Calculated properties

Q: What does HSE06 give for Cu$_{4}$SiAs$_{2}$P$_{6}$ (space group P$\bar{1}$, #2)?
A: The magnetic moment is 0.00 μ_B/atom.

Task: estimate the r2SCAN result for Os$_{2}$TaSc (space group P4/mmm, #123).
Answer: magnetic moment 0.00 μ_B/atom

Q: What does HSE06 give for ferroelectric orthorhombic zirconium dioxide?
A: The magnetic moment is 0.00 μ_B/atom.

Q: What does r2SCAN+U give for WCoLaNaO$_{6}$ (space group P2$_{1}$, #4)?
A: The magnetic moment is 0.00 μ_B/atom.

Q: What does r2SCAN+U give for Fe$_{2}$AgKO$_{4}$ (space group P$\bar{3}$m1, #164)?
A: The magnetic moment is 0.00 μ_B/atom.

Q: What does PBE give for AlCoLi$_{3}$ (space group P4mm, #99)?
A: The magnetic moment is 0.00 μ_B/atom.

Task: estimate the PBE result for C15 Fe$_{2}$Ti.
Answer: magnetic moment 0.93 μ_B/atom

Q: What does r2SCAN+rVV10 give for phosphorus tribromide (space group Pnma, #62)?
A: The magnetic moment is 0.00 μ_B/atom.

Task: estimate the r2SCAN result for rubidium ferrite (space group P4$_{1}$2$_{1}$2, #92).
Answer: magnetic moment 0.00 μ_B/atom

Q: What does r2SCAN+U give for vanadium(III) oxyfluoride (space group Pnma, #62)?
A: The magnetic moment is 0.67 μ_B/atom.

Task: estimate the PBE result for KNaMgTe2 (space group Ima2).
Answer: magnetic moment 0.00 μ_B/atom

Task: estimate the r2SCAN result for NaTl2InSe4 (space group I422).
Answer: magnetic moment 0.00 μ_B/atom

Q: What does r2SCAN give for Ga$_{2}$CaGe$_{2}$ (space group I4/mmm, #139)?
A: The magnetic moment is 0.00 μ_B/atom.

Q: What does r2SCAN give for FeGdSi (space group P4/nmm, #129)?
A: The magnetic moment is 1.80 μ_B/atom.
When it is measured, the saturation moment per atom is 2.37 μB (PbFCl type).

Task: estimate the PBE result for Sc3Pt3AlSi2 (space group P-62m).
Answer: magnetic moment 0.00 μ_B/atom

Q: What does r2SCAN give for Ba$_{4}$As$_{2}$Te (space group Fd$\bar{3}$m, #227)?
A: The magnetic moment is 0.00 μ_B/atom.

Q: What does r2SCAN give for Zr2Ru (space group I4/mcm)?
A: The magnetic moment is 0.00 μ_B/atom.

Task: estimate the r2SCAN result for AgNaF$_{6}$ (space group R$\bar{3}$, #148).
Answer: magnetic moment 0.00 μ_B/atom

Q: What does r2SCAN give for Th3Ir4Si4 (space group Immm)?
A: The magnetic moment is 0.00 μ_B/atom.

Q: What does r2SCAN+D4 give for Ti2PTe2 (space group R-3m)?
A: The magnetic moment is 0.00 μ_B/atom.

Q: What does r2SCAN give for hexagonal EuPt$_2$Sb (space group P6$_3$/mmc, hexagonal)?
A: The magnetic moment is 1.70 μ_B/atom.

Task: estimate the r2SCAN result for AgCrSe2 (space group R3m).
Answer: magnetic moment 0.75 μ_B/atom
In the lab, AgCrSe2 (hexagonal delafossite-type, polar R3m) shows a saturation moment per atom of 0.7 μB (single crystal, in a saturating field, pulsed-field magnetization).

Q: What does r2SCAN give for RuRe$_{3}$Y$_{2}$ (space group Cmcm, #63)?
A: The magnetic moment is 0.00 μ_B/atom.

Task: estimate the r2SCAN+U result for CoMoO(PO4) (space group #58).
Answer: magnetic moment 0.00 μ_B/atom

Q: What does HSEsol give for Al$_{2}$LiRbSe$_{4}$ (space group P3$_{1}$, #144)?
A: The magnetic moment is 0.00 μ_B/atom.

Task: estimate the B3LYP result for Sc$_{2}$ZnS$_{4}$ thiospinel.
Answer: magnetic moment 0.00 μ_B/atom

Q: What does PBE give for PbPd$_{8}$Rh (space group Amm2, #38)?
A: The magnetic moment is 0.00 μ_B/atom.

Q: What does PBE give for Mn2FeSi (space group F-43m)?
A: The magnetic moment is 0.00 μ_B/atom.

Task: estimate the r2SCAN result for Rb2CO2(C2O4) (space group P2/m).
Answer: magnetic moment 0.00 μ_B/atom

Q: What does HSE06 give for Al$_{3}$Mg$_{3}$N$_{5}$ (space group R3m, #160)?
A: The magnetic moment is 0.00 μ_B/atom.

Task: estimate the r2SCAN result for Ga$_{5}$AlB$_{6}$O$_{18}$ (space group P$\bar{1}$, #2).
Answer: magnetic moment 0.00 μ_B/atom

Task: estimate the PBEsol result for antiperovskite Sc3InC (space group Pm-3m).
Answer: magnetic moment 0.00 μ_B/atom